{"compound": "rhombohedral AgBiSe2", "experiment": "volume = 24.77 Å³/atom (diffraction)", "method": "r2SCAN", "mean atomic volume [Å³ per atom]": 24.8}
{"compound": "hafnium tantalum molybdenum carbide (HfTaMoC3)", "space_group": "P-3m1, no. 164", "system": "at 20 GPa", "method": "r2SCAN", "mean atomic volume [Å³ per atom]": 10.7}
{"compound": "niobium tantalum carbide (NbTaC2)", "space_group": "P4/mmm, no. 123", "method": "r2SCAN", "mean atomic volume [Å³ per atom]": 11.3}
{"compound": "GaSc3O6", "space_group": "R3", "method": "PBEsol", "mean atomic volume [Å³ per atom]": 11.1}